Calculated properties

Q: What does PBEsol+SOC give for tetragonal UAsSe [I4/mmm]?
A: The net spin moment is 0.54 μB per atom.
Measurements on UAsSe (P4/nmm) find a saturation moment per atom of 0.43 μB (4.2 K, spontaneous moment from easy-axis magnetisation).

Task: estimate the LDA result for cubic chromium(III) chloride [Pm-3m] (remark: not the ground state).
Answer: net spin moment 0.75 μB per atom
Measurements on CrCl3 (rhombohedral low-temperature phase, R-3) find a saturation moment per atom of 0.75 μB (in a saturating field, 2 K, magnetization).

Q: What does r2SCAN give for trigonal FeV2 [P-3m1] (at the lattice parameters of V2Ru) (remark: doubtful)?
A: The net spin moment is 0.07 μB per atom.

Task: estimate the LDA result for hexagonal Sn2InNi9 [P-6m2].
Answer: net spin moment 0.28 μB per atom

Task: estimate the LDA result for tetragonal UGeSe [I4/mmm] (uniaxial strain ∥ [001]: +0.5%).
Answer: net spin moment 0.58 μB per atom

Task: estimate the optB86b-vdW result for tetragonal plutonium diselenide [P4/nmm].
Answer: net spin moment 1.64 μB per atom

Task: estimate the PBEsol result for hexagonal vanadium monoselenide [P63/mmc] ((10-10) plane strained biaxially by +2.4%, remaining dimensions unchanged) (remark: not the ground state).
Answer: net spin moment 1.11 μB per atom

Q: What does PBEsol give for Sr2Mn4Si3Ge [Amm2] (at 6 GPa)?
A: The net spin moment is 0.73 μB per atom.